First-principles data

* Sc2Zr2BiAs (scandium zirconium bismuth arsenide) in #107, Pb-on-Bi substitution (Pb_Bi), 1 in 5: DFT-HSE06 density of electronic states g(E) within roughly 0.4 eV on either side of the Fermi level 0.721 states/eV per atom
* AuNiBi in F-43m: HSE12s density of electronic states g(E) within roughly 0.4 eV on either side of the Fermi level 0.345 states/eV per atom
* Ga2S2Te in #109: DFT-r2SCAN cell parameter a 7.137 Å, cell length c 10.23 Å
* PdTeSe(010) in #11, 11.7 Å film: DFT-PBEsol work function 4.87 eV
* YAsTe in #62: DFT-r2SCAN cell parameter a 18.43 Å, cell length b 4.054 Å, cell length c 4.125 Å
* Ta-Co-Ga compound TaCo4Ga3 in #139, (100) surface plane, 10.2 Å film: DFT-HSE06 (remark: doubtful: it includes the strain energy of another functional's geometry) surface energy 1.62 J m⁻²
* LaRu2GeP(100) in #107, 6.2 Å film: DFT-HSE06 (remark: doubtful: it includes the strain energy of another functional's geometry) surface energy 1.99 J m⁻²
* Pb2Ti4O9F2 in #12, neutral O vacancy (V_O) (site 4 of 5), 34-atom cell: DFT-HSE06 computed width of the largest electronic gap close to EF 2.386 eV, computed energy gap between occupied and unoccupied states 1.035 eV; vs experiment: undoped Pb2Ti4O9F2 (C2/m): optical gap = 3.0 eV (at an unstated temperature, by diffuse reflectance spectroscopy)
* Na3CrCl6 (sodium chromium chloride) in #163, Br-on-Cl substitution (Br_Cl), 1 in 24: DFT-r2SCAN total magnetization of the cell 12 Bohr magnetons, largest single-site spin moment (m_max) 2.842 Bohr magnetons
* Sc-Zr compound Sc3Zr in #187, (11-20) surface plane, 9.8 Å film: PET-OMAD-S (machine-learned potential) surface energy 1.38 J m⁻²
* La6Au3Cd2Cu10Sn9 in C2, middle pair: PET-OMAD-S (machine-learned potential) E(pair) − E(isolated defects) 0.017 eV
* ordered Sc0.6Ga0.4N(010) in #71, 8.9 Å film: rMS-RPBEl computed electronic band gap 1.16 eV
* Ta4NiP in P4/mcc: r2SCAN+rVV10 density of electronic states g(E) within roughly 0.4 eV on either side of the Fermi level 0.665 states/eV per atom
* MgCd2SSe2(010) in #71, 11.0 Å film: DFT-PBEsol IP 5.24 eV
* Ca-Ag compound Ca5Ag3 in #69, neutral Ca antisite on the Ag site (Ca_Ag) (9-fold site), 32-atom cell, Ag-rich: DFT-r2SCAN defect formation energy 2.55 eV
* La-Au-Ag compound La2Au3Ag in #69, Cd-on-Au substitution (Cd_Au) (site 1 of 2), 1 in 18: r2SCAN+SOC density of electronic states g(E) within roughly 0.4 eV on either side of the Fermi level 0.695 states/eV per atom
* Ta2RuNiSi2 (tantalum ruthenium nickel silicide) in #160, (11-20) surface plane, 10.2 Å film: DFT-HSE06 IP 4.37 eV
* Ti-Pd compound Ti2Pd3 in #63, (110) surface plane, 13.3 Å film: DFT-PBEsol computed electronic band gap 0.00 eV
* Nb-Rh-Au compound Nb2RhAu2 in #71: DFT-r2SCAN cell parameter a 2.862 Å, cell length b 4.042 Å, cell length c 14.36 Å, crystal density 13.65 g/cc, mean nearest-neighbour distance 2.778 Å, smallest interatomic separation 2.701 Å
* Mg6Ag2Ga in P-3m1, neutral Ag-on-Mg antisite (next to 4 Ag, 3 Ga and 7 Mg), 36-atom cell, from the pure elements: OFR2 (remark: doubtful: it includes the strain energy of another functional's geometry) defect formation energy 0.34 eV
* ordered Cd0.4Zn0.6O in #44, Ag-on-Cd substitution (Ag_Cd), 1 in 6: DD-RSH-CAM computed width of the largest electronic gap close to EF 1.918 eV, computed energy gap between occupied and unoccupied states 1.918 eV, total magnetization of the cell 1 Bohr magnetons, largest single-site spin moment (m_max) 0.412 Bohr magnetons; vs experiment: Cd0.4Zn0.6O (alloy, wurtzite, P63mc): optical gap = 2.95 eV (direct, electrodeposited polycrystalline film, optical transmission)
* USiSe(100) in #139, 7.7 Å film: DFT-r2SCAN magnetic moment per atom 0.67 μB per atom
* ordered Rb0.8K0.2F(110) in #87, 12.4 Å film: SCAN+rVV10 computed electronic band gap 5.37 eV
* AgTlSnF6 (silver thallium tin fluoride) in #149: LMBJ computed width of the largest electronic gap close to EF 4.548 eV, computed energy gap between occupied and unoccupied states 4.548 eV